CaPd2As2, (100) slab, ~9 Å thick, indexed on the ordered crystal's axes, outermost As replaced by P
functional: GGA-PBE
remark: doubtful
density of states within about 0.2 eV of the Fermi level: 0.480 states/eV per atom

HfZrBr8 (P2), neutral Br-site vacancy (site 2 of 4), 30-atom host supercell, chemical potentials taken from the elemental phases
functional: PBE+D3(BJ)
defect formation energy: 2.93 eV

MgZnGe2O6 (R3), Sb substituting for Ge (site 1 of 2), 1/8 substitution
functional: GGA-PBEsol
theoretical widest gap near the Fermi level: 2.411 eV
theoretical gap between filled and empty levels: 0.000 eV

In4BrClI2 (Cm)
functional: GGA-PBEsol
mean electron mass: 0.18 electron masses

SnGeO4(0 0 1) surface (I4_1/a), 10.7 Å thin film
functional: r²SCAN
theoretical band gap: 1.92 eV

CoC2N2S2 (C2/m)
functional: rVV10
lattice constant a: 10.29 Å
lattice constant b: 3.650 Å
lattice constant c: 5.943 Å
observed: a = 10.612, b = 3.709, c = 6.14 Å (1.5 K, neutron powder diffraction, on the paper's own axes)

NiBr2, freestanding sheet
functional: LDA
electron affinity: 5.50 eV

ScTaRu2 (Fm-3m)
functional: GGA-PBEsol
lattice constant a: 6.288 Å
density: 11.44 g/cm³
mean distance to the nearest neighbour: 2.723 Å
shortest distance between two atoms: 2.723 Å